According to r2SCAN meta-GGA, CaMg$_{3}$Se$_{4}$ (P-3m1) has a cell volume per atom of 21.8 Å^3/atom. According to r2SCAN+U ΔSCF, scaled to measurement, vaterite-type yttrium borate (C2/c) has an estimated lowest 4f→5d absorption energy of Ce³⁺ of 3.42 eV. According to r2SCAN+rVV10, CrMoO$_{6}$ (P-1) has a bulk modulus of 47 GPa. At the r2SCAN+rVV10 level, NiIrGa2 (Fm-3m) shows a density of 12.48 g/cm³, an energy above the lowest-energy combination of other phases of 71 meV/atom, a cohesive energy E$_{c}$ of 5.01 eV/atom and a total density of states (TDOS) at E$_{F}$ of 0.55 per eV per atom. At the r2SCAN meta-GGA level, barium digermanide (P4$_{3}$32) shows a bulk modulus of 47 GPa. According to learned potential, on a structure that it relaxed and DFT didn't, the (001) surface of WMo2Ni3Pd3 (Pmmn) has a MLIP adsorption energy of O (MLIP-relaxed structure, no DFT relaxation) of -0.16 eV. According to r2SCAN meta-GGA, the (110) surface of K2InNbO5 (Ima2) (remark: may be polar) has a surface energy of 0.61 J m-2. According to r2SCAN meta-GGA, Na$_{2}$NiO$_{4}$Zn (P2/c) has a density of 4.85 g/cm³, an energy above the lowest-energy combination of other phases of -21 meV/atom and a cohesive energy E$_{c}$ of 3.92 eV/atom. At the r2SCAN meta-GGA level, BNb$_{11}$Si$_{11}$V (Imm2) shows a cell volume per atom of 14.8 Å^3/atom. At the r2SCAN meta-GGA level, Fe$_{5}$Pt$_{3}$ (P4/mmm) shows a largest local moment of 3.11 Bohr magnetons, a saturation magnetization of 1.66 T, an absolute value of the spin polarization at E$_{F}$ of 50 % and a lowest energy among non-FM spin configurations, referenced to FM of 4.4 meV per magnetic atom. According to r2SCAN+rVV10, InNb$_{3}$O$_{6}$ (P-62m) has a bulk modulus of 78 GPa. At the r2SCAN meta-GGA level, La$_{2}$Lu$_{3}$Na (P-3m1) shows a largest local moment of 0.09 Bohr magnetons, a saturation magnetization of 0.00 T and an absolute value of the spin polarization at E$_{F}$ of 0.00 %. At the HSE06 hybrid DFT level, Ag4Hg4V3O12(AsO4) (C2) shows a calculated E$_{g}$ of 2.65 eV. According to r2SCAN+rVV10, Y2C2Sb (C2/m) has a shear elastic modulus of 37 GPa and a modulus of elasticity in tension of 96 GPa. At the HSE06 hybrid DFT level, SrScAlO4 (Pnma) shows a ΔH$_{f}$ of -3.20 eV/atom. At the r2SCAN+rVV10 level, Pt$_{3}$Te$_{7}$ (P-3) shows a cell volume per atom of 25.5 Å^3/atom. At the r2SCAN+rVV10 level, O$_{3}$RbW (P6$_{3}$/mmc) shows a net spin moment of 0.00 μB/atom. At the an estimate of Ce³⁺'s light (PBEsol ΔSCF and a learned potential's force constants, scaled to measurement) level, Ba$_{2}$Cl$_{2}$H$_{4}$Sr (I4/mmm) shows an est. Ce(III) 5d-to-4f transition energy in emission of 1.57 eV. At the r2SCAN meta-GGA level, the (101) facet of Hf$_{5}$N$_{5}$O$_{2}$ (C2/m) shows a surface energy of 1.49 J m-2. According to r2SCAN meta-GGA, Al$_{3}$CoNb$_{2}$ (P6$_{3}$/mmc) has a density of 6.10 g/cm³, an energy above the lowest-energy combination of other phases of -25 meV/atom, a cohesive energy E$_{c}$ of 5.20 eV/atom and a total density of states (TDOS) at E$_{F}$ of 0.63 per eV per atom. At the DFT (PBEsol) level, AlCu$_{2}$Mn Heusler alloy shows a ΔH$_{f}$ of -0.08 eV/atom. At the r2SCAN meta-GGA level, a neutral strontium-site vacancy in GeO$_{16}$Sr$_{15}$ (R3m) shows a vacancy-induced change in total magnetic moment of 0.00 Bohr magnetons. According to DFT (PBEsol), CuPZn (F-43m) has a cell volume per atom of 14.6 Å^3/atom. At the HSE06+D3 level, LiAlSn2S4 (P21) shows a calculated E$_{g}$ of 1.99 eV.